Simulation summary

Nb5Ni3 [P4/mmm]
functional: DFT-PBEsol
average volume per atom: 14.7 Å3/atom

HfTeHI [R3m], [1-100], [0001] shear strain component = +4.5%
functional: DFT (LDA)
calculated smallest direct gap: 1.884 eV

Sn2BiSbTe5 [P1], P1-ordered, unlike-pair fraction 67%
functional: BLYP
remark: doubtful: it includes the strain energy of another functional's geometry
formation energy: -0.13 eV per atom

Sc3VIr4 [R-3m]
functional: rev-vdW-DF2
remark: doubtful: it includes the strain energy of another functional's geometry
formation energy: -0.79 eV per atom

Ti3Co4Pt [R-3m]
functional: DFT-HSE06
mean density of states in a window of roughly ±0.2 eV centred on EF: 0.448 states/eV per atom
Voigt–Reuss–Hill shear modulus: 81.00 GPa
Young's modulus (Voigt–Reuss–Hill average): 216.8 GPa
elastic stiffness coefficient c11: 367.1 GPa
elastic stiffness coefficient c12: 175.8 GPa
elastic stiffness coefficient c13: 142.0 GPa

Pb2HfNbO6 [I4mm]
functional: DFT-HSE06
mean density of states in a window of roughly ±0.2 eV centred on EF: 0.282 states/eV per atom

Fe3Zn [R-3m], no spin
functional: DFT-r2SCAN
mean density of states in a window of roughly ±0.4 eV centred on EF: 1.443 states/eV per atom
E − EFM (reference started ferromagnetic): 724.0 meV per Fe atom

MnGe [P213], +2% biaxial strain in the (111) plane
functional: DFT-r2SCAN
mean density of states in a window of roughly ±0.2 eV centred on EF: 0.554 states/eV per atom
spin polarization near the Fermi level: -12.51 %
highest spin moment of any atom: 3.007 Bohr magnetons
experimental value: unstrained MnGe (B20 cubic, P213): ordered moment = 1.83 μB (for Mn, 10 K, neutron powder diffraction)

RbKC2O2 [Cmcm], under uniaxial strain of -1.5% in the [010] direction
functional: DFT (LDA)
remark: doubtful
hole effective mass (harmonic mean over directions): 2.470 m₀

V2Se3SH2 [Cm]
functional: TASK
hole effective mass (harmonic mean over directions): 1.250 m₀

HfTiZr2O2 [Pm], Pm-ordered, unlike-pair fraction 46%
functional: MACE-MPA-0 (machine-learned potential)
average volume per atom: 15.0 Å3/atom

MgSc2N [P6_3/mmc], (0001) in-plane biaxial strain of +3%
functional: AM05
mean density of states in a window of roughly ±0.2 eV centred on EF: 1.013 states/eV per atom

BaPt3Cu2 [P6/mmm]
functional: DFT-r2SCAN
elastic stiffness coefficient c33: 236.3 GPa
elastic stiffness coefficient c44: 59.07 GPa
Poisson's ratio from the Hill-averaged bulk and shear moduli: 0.307
longitudinal sound velocity vl (polycrystalline): 4.124 km/s
transverse sound velocity vt of the polycrystalline aggregate: 2.176 km/s
elastic-constant Debye temperature TD: 276.2 K

SrCaNI [R3m]
functional: DFT-HSE06
calculated smallest direct gap: 3.200 eV
Voigt–Reuss–Hill shear modulus: 29.70 GPa
Young's modulus (Voigt–Reuss–Hill average): 74.18 GPa
total energy with respect to the R-3m structure: -0.25 meV atom⁻¹
Poisson's ratio from the Hill-averaged bulk and shear moduli: 0.249
longitudinal sound velocity vl (polycrystalline): 4.451 km/s

Mo2ZnN [P63/mmc]
functional: DFT-r2SCAN
elastic stiffness coefficient c33: 401.4 GPa
elastic stiffness coefficient c44: 132.8 GPa
Poisson's ratio from the Hill-averaged bulk and shear moduli: 0.328
longitudinal sound velocity vl (polycrystalline): 6.297 km/s
transverse sound velocity vt of the polycrystalline aggregate: 3.184 km/s
elastic-constant Debye temperature TD: 457.4 K

MnPtNi2 [P4/mmm]
functional: DFT (LDA)
bulk modulus: 243 GPa

Ga4Al3As7 [C2], C2-ordered, unlike-pair fraction 62%
functional: DFT (LDA)
me*: 0.07 m₀

IrSbTe [Pmn2_1], lattice fixed to that of IrAsTe
functional: DFT-r2SCAN
elastic-constant Debye temperature TD: 336.4 K

Cs2MgPbP2 [P-4m2]
functional: PET-OMat-S (machine-learned potential)
formation energy: -0.34 eV per atom

Be2Zn5S5Se2 [R3m]
functional: SG4
remark: doubtful: it includes the strain energy of another functional's geometry
formation energy: -0.72 eV per atom

cadmium indium sulfide [R-3m]
functional: r2SCAN+D3(BJ)
formation energy: -0.79 eV per atom

InGa7Se7S [P3m1], at 1.5 GPa
functional: PET-OMat-S+D3(BJ) (machine-learned potential)
average volume per atom: 23.7 Å3/atom

CuInSn [Fmm2]
functional: DFT-r2SCAN
formation energy: -0.01 eV per atom

InAl3As3Sb [Amm2]
functional: AK13
calculated smallest direct gap: 1.554 eV

Li2ZnTi3O8 [P213]
functional: r2SCAN50
calculated band gap: 8.44 eV

K2ZrTiO6 [Cm], under uniaxial strain of +0.8% in the [100] direction
functional: DD-r2SCANH
calculated smallest direct gap: 5.104 eV

Pd7In [I4/mmm], at 2.5 GPa
functional: DFT-r2SCAN
ΔV/V: -1.368 %

WSSe [P3m1], P3m1-ordered, unlike-pair fraction 13%
functional: GAM
calculated band gap: 0.94 eV
experimental value: WSSe (R3m): optical gap = 1.77 eV (film, 1 layer, 295 K, micro-photoluminescence peak)

Sc2Al3SiGe [P1]
functional: SevenNet-l3i5 (machine-learned potential)
average volume per atom: 17.6 Å3/atom

Mg2Zn3O5 [Imm2], -4.5% biaxial (001) strain at constant perpendicular cell length
functional: BLYP
remark: doubtful
hole effective mass (harmonic mean over directions): 0.908 m₀

Mg4STe3 [R3m]
functional: DFT (LDA)
hole effective mass (harmonic mean over directions): 0.465 m₀

germanium dioxide [P2_1/c]
functional: DFT-r2SCAN
calculated band gap: 4.34 eV
experimental value: GeO2 (rutile, P42/mnm): optical gap = 5.35 eV (direct-allowed transition)